formula & space group & system & theory & remark & result & measured \\
\hline
hexagonal Ru1 Si1 Ti1 & P-62m, #189 & - & r2SCAN & - & cell volume per atom 14.2 Å^3/atom & Ru1 Si1 Ti1 (Ima2): volume = 14.16 Å³/atom (diffraction) \\
C18H14O2Se2 & P-1 & +1.5% biaxial strain in the (010) plane, other dimensions held & r2SCAN+D3(BJ) & doubtful & m$_h$* (harmonic average over directions) 1.623 m_0 & - \\
hexagonal Al1 Co1 Cu1 & P-62m, #189 & - & PBEsol & - & density of states within about 0.2 eV of the Fermi energy 0.677 states/eV per atom; spin polarization near the Fermi level -34.73 %; maximum local spin moment 0.902 μB & - \\
hexagonal Ga1 Mn3 & P6$_3$/mmc, #194 & at 6 GPa & rSCAN & not the ground state & computed bandgap 0.00 eV & Ga1 Mn3 (tetragonal DO22, I4/mmm) at ambient pressure: band gap = 0 eV (a metal, no gap) \\
CaCu2Zn3O6 & P31m & - & LDA & - & computed bandgap 0.00 eV & - \\
monoclinic C1 Co1 Mn1 Si2 Y2 & Cm, #8 & -2% uniaxial strain along [001] & AM05 & - & computed bandgap 0.00 eV & - \\
rhombohedral Nb2 O8 Sr3 & R-3m, #166 & - & HSE06 & doubtful & m$_h$* (harmonic average over directions) 2.096 m_0 & - \\
hexagonal Co4 In1 Pt1 & P-6m2, #187 & - & MACE-MPA-0 (machine-learned potential) & without LO-TO splitting & highest optical phonon frequency at Γ 261 1/cm & - \\